Within DFT-PBEsol, Mn₄Co₃Ni [P4/mmm, tetragonal] is found to have a volume of 11.3 Å³/atom.
Within hybrid DFT (HSE06), CuZnGa₂ [Cmcm, orthorhombic] (-3% (010) biaxial strain) is found to have a volume of 15.3 Å³/atom.
Within WC, Ti₂PtAl₃ [P6₃/mmc, hexagonal] is found to have a density of states within about 0.4 eV of the Fermi level of 0.909 states/eV per atom, a spin polarisation near the Fermi level of -6.89 % and a largest spin moment on one atom of 0.399 μB.
Within MACE-MPA-0 (machine-learned potential), PtTe₂ [Pnma, orthorhombic] (remark: doubtful: it includes the strain energy of another functional's geometry) is found to have an energy relative to the octahedral (1T) structure of 54.21 meV/atom.
Li₂ReS₃ [R3̄c, rhombohedral] was studied in DFT (r2SCAN), where its density of states within about 0.4 eV of the Fermi level equals 0.462 states/eV per atom.
Within DFT-PBEsol, YRu₃Si₂ [P6/mmm, hexagonal] (-2% (101̄0) biaxial strain) (remark: doubtful) is found to have a density of states within about 0.2 eV of the Fermi level of 0.854 states/eV per atom.
Mg₂V₂O₇ [P1̄, triclinic] (-3% (001) biaxial strain) was studied in r2SCAN+D3(BJ) (remark: doubtful), where its mean electron effective mass equals 3.96 m_e.
tongbaite (Cr₃C₂) (at p = 4.5 GPa) was studied in DFT (r2SCAN), where its density of states within about 0.4 eV of the Fermi level equals 0.643 states/eV per atom.
Within WC, CsRbNiCl₅ [Imm2, orthorhombic] (remark: doubtful: it includes the strain energy of another functional's geometry) is found to have a formation energy of -1.44 eV/atom.
VO [F4̄3m, cubic] was studied in DFT-PBEsol (remark: not the ground state), where its computed band gap equals 0.00 eV.
Fe₅B₂Si [I4/mcm, tetragonal] (at p = 9 GPa) was studied in DFT-PBEsol, where its net magnetic moment equals 0.92 μB/atom. Measurements on Fe5B2Si (tetragonal Cr5B3 type, I4/mcm) at ambient pressure find a saturation moment per atom of 1.133 μB (ceramic, 5 K, SQUID magnetometry).
Pt₅NiSi₆ [C2/m, monoclinic] was studied in DFT-PBEsol, where its volume equals 14.5 Å³/atom.